We ran GFN1-xTB (tight binding) on Ga4PAs3 (space group R3m) (remark: without LO-TO splitting) and found that its highest optical phonon frequency at Γ is 316 cm^-1.
When monoclinic hafnium platinum sulfide HfPtS4 (space group P2/m) is calculated with PBE+D3(BJ) (remark: without LO-TO splitting), the highest optical phonon frequency at Γ is 347 cm^-1.
We ran SevenNet-l3i5 (machine-learned potential) on orthorhombic Ag-Ni-Sn compound Ag5NiSn2 (space group Pmm2) and found that its V/N is 18 Å^3/atom.
Experimentally, AlN (P63mc) at ambient pressure has a volume of 10.43 Å³/atom (diffraction). When cubic aluminum nitride (space group F-43m) (external pressure of 3 GPa) is calculated with PET-MAD-S 1.6 (machine-learned potential), the V/N is 10 Å^3/atom.
We ran SevenNet-l3i5 (machine-learned potential) on monoclinic lutetium yttrium tantalum oxide LuYTa2O8 (space group P2) and found that its bulk elastic modulus is 78 GPa.
When orthorhombic Ta2NbPS10 (space group Pmm2) (external pressure of 1 GPa) is calculated with DFT-r2SCAN (remark: doubtful: the cell's symmetry or starting geometry may have kept it from a lower structure), the V/N is 22 Å^3/atom.
We ran Stillinger-Weber (force field) on trigonal ordered HgS0.5Te0.5 (space group P3m1) (in the unit cell of Cd2STe) (remark: without LO-TO splitting) and found that its highest optical phonon frequency at Γ is 327 cm^-1.
We ran HSE06@PBE on monoclinic InHgAsS3 (space group Cc) and found that its theoretical minimum direct band gap is 1.555 eV.
We ran Stillinger-Weber (force field) on trigonal CdZn2SeTe2 (space group P3m1) and found that its V/N is 28 Å^3/atom.
We ran DFT-PBE on triclinic aluminum indium tungsten oxide Al5InWO12 (space group P1) (biaxial ε∥ = +0.5%, (001) plane) and found that its V/N is 10 Å^3/atom.
When C (Fd-3m) is measured, the volume is 5.67 Å³/atom (323 K, diffraction). When BC8 carbon is calculated with DFT (LDA), the V/N is 5 Å^3/atom.
When orthorhombic calcium magnesium sulfide CaMgS2 (space group Imma) is calculated with DFT (LDA), the electron effective mass is 0.26 m0.
We ran DFT-PBEsol on orthorhombic ordered Ti5Ge2.5Si0.5 (space group Amm2) and found that its lattice parameter along the a axis is 5.137 Å, its cell length b is 12.95 Å, its lattice parameter c is 7.489 Å, its density ρ is 5.801 g/cm³, its mean NN distance is 2.557 Å and its distance from titanium to the closest atom in its first coordination shell is 2.539 Å.
As measured, HgCr2S4 (Fd-3m) has an ordered moment of 2.7 μB (for Cr, 1.5 K, neutron powder diffraction). We ran DFT (LDA) on spinel mercury chromium sulfide and found that its DOS within ~0.4 eV of EF is 0.109 states/eV per atom, its spin polarisation near the Fermi level is 31.64 % and its maximum spin magnetic moment on a single atom is 2.973 μ_B.
When InSe (space group I4/mcm) is calculated with DFT-PBE, the V/N is 29 Å^3/atom.
We ran DFT-PBE on monoclinic sodium cobalt iron fluoride Na2CoFeF6 (space group C2/m) and found that its average distance from the Co site to its 6 nearest neighbors is 2.096 Å.
In experiments on unstrained CaH2O2 (P-3m1), the refractive index is 1.574 (at 589 nm). In experiments on unstrained CaH2O2 (portlandite, P-3m1), the size of the birefringence is 0.029 (optically negative). When CaH2O2 (space group P-3m1) (+1.5% biaxial strain in the (0001) plane) is calculated with DFT (LDA), the direction-averaged optical dielectric constant is 2.788, the zero-frequency electronic refractive index (directional average) is 1.670 and the signed birefringence (nε − nω) is -0.082.
Experimentally, ZrO2 (Fm-3m) has an electronic permittivity of 4.8 (cubic) and a refractive index of 2.16 (cubic, single crystal, at 589 nm, synthetic cubic zirconia gem). Experimentally, ZrO2 (baddeleyite, P21/c) has a size of the birefringence of 0.07 (greatest minus least index). We ran DFT (LDA) on c-zirconium oxide and found that its lowest zone-center optical phonon frequency (negative if imaginary) is 266.5 cm^-1, its direction-averaged optical dielectric constant is 5.816, its zero-frequency electronic refractive index (directional average) is 2.412 and its signed birefringence (nε − nω) is 0.000.
In the lab, unstrained CuAlTe2 (chalcopyrite, I-42d) shows a density of 5.5 g/cm³. We ran DFT-PBEsol on CuAlTe2 (space group P3m1) (-0.5% biaxial strain in the (0001) plane) and found that its lattice parameter along the a axis is 4.215 Å, its lattice parameter c is 6.984 Å, its density ρ is 5.343 g/cm³, its mean NN distance is 2.545 Å, its distance from tellurium to the closest atom in its first coordination shell is 2.511 Å and its distance from Te to its farthest first-shell neighbor is 2.717 Å.
We ran SevenNet-0 (machine-learned potential) on hexagonal ordered WS1.5Se0.5 (space group P-6m2) (remark: doubtful: it includes the strain energy of another functional's geometry) and found that its E_form is -0.8 eV/atom.
We ran DFT-PBEsol on cubic strontium iron manganese oxide Sr2FeMnO6 (space group Fm-3m) and found that its E_form is -2.2 eV/atom.
We ran DFT-PBE on Mn2HgPb (space group P4/mmm) (remark: not the ground state) and found that its E_form is 0.4 eV/atom.
We ran DFT-PBEsol on 2H-copper indium oxide (biaxial ε∥ = -0.8%, (11-20) plane) (remark: doubtful) and found that its hole effective mass (harmonic mean over directions) is 2.518 m0.
Measurements on MnS (F-43m) find a volume of 21.95 Å³/atom (diffraction). When orthorhombic manganese monosulfide (space group Cmc21) is calculated with PET-OMat-S+D3(BJ) (machine-learned potential) (remark: doubtful), the V/N is 22 Å^3/atom.
When tetragonal barium zirconium hafnium oxide Ba3ZrHf2O9 (space group P4/mmm) (biaxial ε∥ = +1%, (001) plane) is calculated with DFT-PBEsol (remark: doubtful), the hole effective mass (harmonic mean over directions) is 1.234 m0.
We ran AM05 on orthorhombic ordered MoSi1.5Ge0.5 (space group Amm2) and found that its V/N is 14 Å^3/atom.
We ran PBE+D3 on trigonal ordered GaP0.5Sb0.5 (space group P3m1) (under biaxial strain of +2% in the (0001) plane, other dimensions fixed) and found that its DOS within ~0.2 eV of EF is 0.062 states/eV per atom.
When TiSi2O6 (space group C2) (-2.4% uniaxial strain along [010]) is calculated with DFT-PBEsol, the V/N is 13 Å^3/atom.
When hexagonal ordered AlSe0.5S0.5 (space group P-6m2) (biaxial ε∥ = -1.5%, (0001) plane) is calculated with PET-OMAD-S+D3(BJ) (machine-learned potential), the strain energy is 3.716 meV/atom and the mean biaxial stress (tension positive) is -1.882 GPa.
We ran DFT-PBEsol on rhombohedral vanadium iridium nickel silicide V2IrNiSi2 (space group R3m) (in the unit cell of V2CoNiSi2) and found that its magnetic moment per atom is 0.1 Bohr magnetons per atom.
We ran optB88-vdW on a 2D slab of Ge2PBr (both in-plane lattice constants changed by +1%) and found that its VBM depth below vacuum is 5.8 eV.
We ran DFT-PBE on orthorhombic Mn-Fe-Co compound Mn2Fe3Co3 (space group Pmm2) (remark: doubtful: it includes the strain energy of another functional's geometry) and found that its E_form is 0.1 eV/atom.